DFT results

According to r2SCAN, WRh2Co (Ama2) has a net spin moment of 0.28 μB/atom.
According to PBEsol, HoOH (F-43m) has a net spin moment of 1.33 μB/atom.
At the MGGAC level, CoNi3Se4 (P-43m) shows a net spin moment of 0.16 μB/atom.
At the PBEsol level, Co2Ir2Rh (P4/m) (1 + 1 superlattice) shows a net spin moment of 0.51 μB/atom.
At the PBEsol level, TaMoMnGe (F-43m) shows a net spin moment of 0.47 μB/atom.
According to r2SCAN, Ta2VFe (P4/mmm) (remark: doubtful) has a net spin moment of 0.03 μB/atom.
In the lab, EuAgAs (P63/mmc) shows a saturation moment per atom of 2.217 μB (single crystal, in a saturating field, in the basal plane, 2 K, dc magnetization at 9 T). At the PBEsol level, EuAgAs (P63/mmc) shows a net spin moment of 2.33 μB/atom.
According to PBEsol+SOC, Zn2VSe4 (I-4) has a net spin moment of 0.14 μB/atom.
In experiments on MnCoGe (P63/mmc), the saturation moment per atom is 0.9 μB (Ni2In type). At the LDA level, MnCoGe (P63/mmc) shows a net spin moment of 0.85 μB/atom.
In experiments on MnNiSi (Pnma), the net moment is 0.873 μB/atom. At the PBEsol level, TiNiSi-type MnNiSi shows a net spin moment of 0.90 μB/atom.
Experimentally, UAsS (P4/nmm) has a saturation moment per atom of 0.39 μB (4.2 K, spontaneous moment from easy-axis magnetisation). According to HSE06, UAsS (P4/nmm) has a net spin moment of 0.90 μB/atom.
At the PBEsol level, Er2SbSe (R-3m) shows a net spin moment of 1.25 μB/atom.
At the r2SCAN level, Co4NiPt (Pmn21) (2 + 2 superlattice) shows a net spin moment of 1.42 μB/atom.
At the PBEsol level, LaCmBr6 (P-6) shows a net spin moment of 0.88 μB/atom.
According to TASK, BaSrEuBi2 (P2/m) (1 + 1 superlattice) has a net spin moment of 1.40 μB/atom.
According to PBEsol, Ir3Co (I4/mmm) has a net spin moment of 0.30 μB/atom.